DFT results

## trigonal SnMoS3Se in P3m1, No. 156, at p = 3 GPa
rVV10 results
volume: 21 Å³ per atom

## cubic lead selenide (PbSe) in F-43m, No. 216
LDA results
volume: 38 Å³ per atom
lab value: PbSe (Fm-3m): volume = 28.67 Å³/atom (298 K, diffraction)